First-principles data

high tridymite (SiO₂), +0.8% equibiaxial strain in (101̄0) by GLLB-SC → calculated lowest direct bandgap 10.04 eV [experiment: unstrained SiO2 (P42/mnm): optical gap 8.75 eV (single crystal, 290 K, optical absorption threshold)]
Ge₂N₂O in Cmc2₁, No. 36 by PBE0@PBE → calculated lowest direct bandgap 5.207 eV
Mg2SnGeO6 in R3, +4.5% shear strain between [1-100] and [0001] by HSE06@PBE → calculated lowest direct bandgap 5.257 eV
barium lead tin oxide BaPb₂Sn₃O₉ in P4/mmm, No. 123, +2% equibiaxial strain in (001) by GGA-PBE → calculated lowest direct bandgap 0.899 eV
niobium nitride NbN in I4₁md, No. 109, -1.5% equibiaxial strain in (001) by r²SCAN → calculated lowest direct bandgap 0.986 eV
Rb₂AgSbO₄ in P2₁/m, No. 11 by revTPSS → calculated lowest direct bandgap 1.198 eV
gallium selenide GaSe, nanosheet by SCAN → calculated lowest direct bandgap 2.446 eV
hafnium zirconium titanium oxide HfZrTi₂O₈ in Pmm2, No. 25 by GGA-PBE → calculated lowest direct bandgap 2.263 eV
scandium gallium aluminum sulfide Sc₂GaAlS₆ in R3, No. 146 by GGA-PBEsol → calculated lowest direct bandgap 1.837 eV
scandium nitride ScN in P6₃/mmc, No. 194, +0.75% equibiaxial strain in (0001) by PBE0 → calculated lowest direct bandgap 2.973 eV [experiment: unstrained ScN (rock-salt, Fm-3m): smallest direct gap 2.1 eV]
InCu7O4 in C2/m by GGA-PBE → calculated lowest direct bandgap 0.647 eV
24R-ZnS, ε_biax = +3% in the (112̄0) plane, all other strains zero by GGA-PBE → calculated lowest direct bandgap 1.680 eV [experiment: unstrained ZnS (β, F-43m): band gap 3.6 eV (0 K)]
Pb3ZrTi2O9 in P4mm, -1% biaxial strain in the (001) plane by GGA-PBEsol → calculated lowest direct bandgap 2.174 eV
GeSi3O8 in C2, -0.75% biaxial strain in the (001) plane by HSE06@PBE → calculated lowest direct bandgap 6.599 eV
ordered Hf₀.₂₅Zr₀.₇₅O₂ in I4̄2m, No. 121 by GLLB-SC → calculated lowest direct bandgap 7.306 eV
titanium sulfide TiS₂ in P6₃mc, No. 186 by HSE → calculated lowest direct bandgap 1.056 eV
scandium calcium tantalum oxide ScCa₂TaO₆ in Pmm2, No. 25 by HSE → calculated lowest direct bandgap 4.436 eV
sodium niobium oxide NaNbO₃ in Amm2, No. 38 by GW (G0W0 from PBE) → calculated lowest direct bandgap 4.418 eV [experiment: NaNbO3 (Pbcm): smallest direct gap 4.45 eV (295 K, spectroscopic ellipsometry)]
LiMgAlF6 in P-31c by B3LYP → calculated lowest direct bandgap 10.16 eV
GeBi₂Se₂Te₂ in Imm2, No. 44 by GGA-PBE (remark: doubtful: the gap is so narrow that the bands may be crossed or inverted) → calculated lowest direct bandgap 0.040 eV
Sn2GeSiN4 in Pmc21 by HSE06@PBE → calculated lowest direct bandgap 1.696 eV
BiTeCl, nanosheet, uniaxial Δa/a_0 = +1.6%, with a the shortest lattice vector by SCAN → calculated lowest direct bandgap 2.017 eV
Al₃PAsSb in P3m1, No. 156 by GGA-PBE → calculated lowest direct bandgap 0.660 eV
calcium magnesium sulfide CaMgS₂ in R3̄m, No. 166, cell parameters taken from SrMgS₂ by GW (G0W0 from PBE) → calculated lowest direct bandgap 4.510 eV